DFT results

ordered FeTe0.5Se0.5 (space group R-3m) by PBEsol (remark: doubtful) -> calculated band-gap energy 0.0 eV
iron diarsenide (FeAs2) (space group Pnnm), (100) face, thickness t = 7.9 Å by PBE0 -> calculated band-gap energy 0.4 eV; vs observed: bulk FeAs2 (marcasite/loellingite type, Pnnm): band gap 0.22 eV (thermal gap, from slope Eg/2kT, intrinsic above 170 K, resistivity vs temperature)
W3Ge2Si4 (space group Fmm2), (100) face, thickness t = 9.2 Å by PBEsol -> calculated band-gap energy 0.0 eV
MgBi2O6 (space group P42/mnm), (100) face, thickness t = 4.9 Å by LAK -> calculated band-gap energy 1.1 eV; vs observed: MgBi2O6 (P42/mnm): band gap 1.8 eV (approximate, n-type conducting)
CdI2-type magnesium iodide, two-dimensional structure, 1L by HSE06@PBE -> calculated band-gap energy 4.6 eV
ordered W0.5Mo0.5SeS (space group P3m1) by GW (G0W0 from LDA) (remark: doubtful) -> calculated band-gap energy 1.1 eV; vs observed: W0.5Mo0.5SeS (alloy, P63/mmc): optical gap 1.74 eV (nanostructure, UV-Vis absorbance)
cubic barium chloride by r2SCAN -> calculated band-gap energy 6.1 eV
ordered GaSe0.5S0.5 (space group Pmn21) by PBE0@PBE -> calculated band-gap energy 3.0 eV
Hg2SSe (space group P3m1), (11-20) surface, 6.5 Å film by PBE+D4 -> calculated band-gap energy 1.2 eV
D019 Fe3Ga (space group P63/mmc) by r2SCAN -> calculated band-gap energy 0.0 eV
wurtzite SiGe (space group P63mc) by PBE0@PBE -> calculated band-gap energy 1.6 eV; vs observed: Si0.5Ge0.5 (alloy, amorphous): optical gap 1.45 eV (film, hydrogenated a-Si,Ge:H, about 50 at.% Ge, glow discharge, Tauc plot)
Hf2SnS5O, two-dimensional structure by HSE06@PBE -> calculated band-gap energy 2.2 eV
ZrSnO4 (space group I41/a) by HSE06@PBE -> calculated band-gap energy 4.7 eV
BaSrPbHfO6 (space group F-43m) by WC -> calculated band-gap energy 2.5 eV
CoRu (space group P4/mmm) by r2SCAN -> calculated band-gap energy 0.0 eV
InScO3 (space group C2/m), (001) face, thickness t = 19.7 Å by PBEsol -> calculated band-gap energy 2.7 eV